Calculated properties

Compound  Space group  System  Functional  E_f [eV per atom]  observed
orthorhombic AlSi6  Amm2, #38  -  DFT (r2SCAN)  0.03  -
CrS  C2/c  -  DFT (r2SCAN)  -0.88  formation enthalpy -155.65 kJ/mol (monoclinic, 298 K)
tetragonal CrTiTaS2  I4mm, #107  -  DFT (r2SCAN)  -0.88  -
tetragonal ZnAl2SnO5  I4mm, #107  -  r²SCAN+rVV10  -2.24  -
orthorhombic Ta4Ge  Cmmm, #65  -  DFT (r2SCAN)  -0.14  -
trigonal ZnGa2ZrN4  P3m1, #156  ISPIN = 1  DFT (r2SCAN)  -0.84  -
trigonal BaCI  P-3m1, #164  -  SCAN  -0.96  -
orthorhombic gallium selenide (GaSe)  Pmn21, #31  -  vdW-DF-cx  -0.49  GaSe (P-6m2): formation enthalpy -159 kJ/mol (298 K)
tetragonal Cs2MnCl7  I4/mmm, #139  -  hybrid DFT (HSE06)  -1.36  -
rhombohedral Sc2Si5Sb3  R-3m, #166  -  r²SCAN+rVV10  -0.13  -
triclinic (CH3Cl)2(Cl2)  P-1, #2  -  rev-vdW-DF2  -0.26  -
orthorhombic Fe5Sn  Cmmm, #65  -  DFT (r2SCAN)  0.05  -